Q: What does DD-r2SCANH give for LuYCsF7 in #38 (in the CsLuScF7 lattice)?
A: The computed lowest direct band-gap energy E_dir is 12.07 eV.

Q: What does r2SCAN+SOC give for SnIrCa in #129 (at 4.5 gigapascals)?
A: The mean atomic volume is 21.9 Å³/atom.

Task: estimate the DFT-HSE06 result for ordered In0.25Al0.75As0.25Sb0.75 in #156.
Answer: mean atomic volume 29.0 Å³/atom

Task: estimate the rVV10 result for In2SnSe2Te2 in #160 (remark: without LO-TO splitting).
Answer: highest-frequency Γ mode without LO–TO splitting 164 cm^-1

Task: estimate the DFT-PBEsol result for Ta3C2Si in #194.
Answer: electron-phonon resistivity at 300 K 38.1 uOhm cm

Q: What does rVV10 give for ordered TlI0.25Cl0.75 in #8?
A: The CBM effective mass is 0.31 mₑ.

Task: estimate the DFT (LDA) result for Al3Cu2 in #139.
Answer: computed band-gap energy 0.00 eV

Q: What does MACE-MPA-0 (machine-learned potential) give for SnSi3CGe3 in #160?
A: The GH is 35.35 GPa, the Hill-averaged Young's modulus is 92.23 GPa, the elastic stiffness constant C11 is 135.0 GPa, the elastic stiffness constant C12 is 58.34 GPa, the elastic stiffness constant C13 is 45.45 GPa and the elastic stiffness constant C33 is 139.8 GPa.

Q: What does PET-OMAD-S (machine-learned potential) give for ordered RuAl1.75In1.25 in #8?
A: The GH is 59.38 GPa, the Hill-averaged Young's modulus is 149.4 GPa, the highest zone-center phonon frequency of the computed cell is 382.1 cm^-1, the formation energy referenced to the P42/mnm phases of RuIn3 and RuAl3 is 40.36 meV per atom, the ν (Hill average) is 0.258 and the longitudinal wave velocity of the polycrystalline aggregate is 5.329 km/s.

Q: What does HISS+SOC give for SrLiAs in P-6m2?
A: The mean atomic volume is 24.0 Å³/atom.
Experimentally, SrLiAs (Pnma) has a volume of 23.13 Å³/atom (295 K, diffraction).

Q: What does HSEsol+SOC give for Ga3AlN4 in R3m (+1.6% uniaxial strain along [11-20]) (remark: without LO-TO splitting)?
A: The highest-frequency Γ mode without LO–TO splitting is 802 cm^-1.

Q: What does DFT-r2SCAN give for PbTa5 in #65?
A: The ΔHf is 0.13 eV/atom.

Task: estimate the WC result for Au8CrZr in #83.
Answer: N(E) within ~0.2 eV of EF 0.407 states/eV per atom and largest atomic spin magnetic moment 3.540 μB

Q: What does DFT-PBEsol give for W3Mn in Fm-3m?
A: The elastic stiffness constant C44 is 131.6 GPa, the largest atomic spin magnetic moment is 0.810 μB, the ν (Hill average) is 0.293, the longitudinal wave velocity of the polycrystalline aggregate is 5.115 km/s, the isotropic aggregate VS is 2.766 km/s and the elastic Debye temperature θD is 377.0 K.

Q: What does DFT-PBEsol give for SnCuNi2 in #119 (remark: without LO-TO splitting)?
A: The highest-frequency Γ mode without LO–TO splitting is 242 cm^-1.

Q: What does DFT-HSE06 give for CdCa2NSb in #123 (in the Ca2ZnNSb lattice)?
A: The frequency of the lowest Γ-point optical mode (negative values denote imaginary frequencies) is -46.70 cm^-1.